Ti5VC5(010) surface (space group C2/m) by r2SCAN => γ_surf 1.6 J m⁻²
Sm3Au3Bi4 (space group I-43d), (332) surface by r2SCAN => γ_surf 0.8 J m⁻²
Ge2AsTe4 (space group C2/m) by G₀W₀@r2SCAN => G0W0 band narrowing at the Fermi level (r2SCAN starting point) -3 %, occupied bandwidth from G₀W₀ on top of r²SCAN 5.63 eV, quasiparticle renormalization factor Z at EF from G₀W₀ on top of r²SCAN 0.721
LiGaS2 (space group Pna21) by HSE06 => theoretical smallest valence-to-conduction band separation at the same k-point 4.24 eV [expt.: band gap 4.15 eV (orthorhombic Pna21, single crystal, optical absorption)]
clinopyroxene MgGeO3 (space group C2/c) by Boltzmann equation in r2SCAN => ratio of coherence conductivity κc to total lattice thermal conductivity κL at 300 K (BTE with the r2SCAN functional) 3.92 %, ratio of largest to smallest principal lattice thermal conductivity at 300 K from the phonon Boltzmann equation at the r²SCAN level 1.83, worst-direction phonon thermal conductivity kph at 300 K (Boltzmann transport, r2SCAN) 9.86 W m⁻¹ K⁻¹, mean fractional phonon linewidth at T = 300 K from r²SCAN Boltzmann transport calculations 1.12 %, mean phonon thermal conductivity at 300 K calculated with the r2SCAN functional 12.72 W m⁻¹ K⁻¹
SrCu2O2 (space group I41/amd), compare: mixture by LDA against the same mixture relaxed again => LDA energy relative to the mixture of competing phases 29 meV per atom
InAl3N4 (space group Cm) by r2SCAN => volumetric mass density 4.51 g/cm³, formation energy with respect to competing phases 86 meV per atom, cohesive energy 5.21 eV/atom
SrCaAl2Si2N6 (space group P1) by r2SCAN => shear modulus 100 GPa, modulus of elasticity 251 GPa
Cu2AlBSe4 (space group I-4) by r2SCAN => heat of formation -0.5 eV/atom
MgGaAlS4 (space group I-4) by r2SCAN => heat of formation -1.2 eV/atom
Sr3MgZn3 (space group Imm2) by r2SCAN => shear modulus 10 GPa, modulus of elasticity 27 GPa
Hf2Ir5Si3 (space group Cmc2_1) by r2SCAN => volumetric mass density 15.57 g/cm³, formation energy with respect to competing phases 72 meV per atom, cohesive energy 7.15 eV/atom, density of states at the Fermi level 0.31 per eV per atom
Bi2GeTe4 (space group R-3m) by HSE06 with spin-orbit coupling => E_inv (HSE06, negative for inverted bands) -0.24 eV
Hf4TiC5 (space group I4/m) by r2SCAN => heat of formation -1.0 eV/atom
Ta2V3Si (space group P6_3/mmc) by r2SCAN => current spin polarization (I_maj − I_min)/(I_maj + I_min) 0.00 %, smallest unscreened plasma frequency for any polarisation direction 3.12 eV, ħω_p (largest principal component) 4.02 eV, ρ0λ 12.3 10⁻¹⁶ Ω m², resistivity times electron mean free path along the axis where the product is smallest 9.3 10⁻¹⁶ Ω m², resistivity times electron mean free path along the axis where the product is largest 14.8 10⁻¹⁶ Ω m²
LiSn2Te3 (space group P-3m1) by r2SCAN+rVV10 => heat of formation -0.5 eV/atom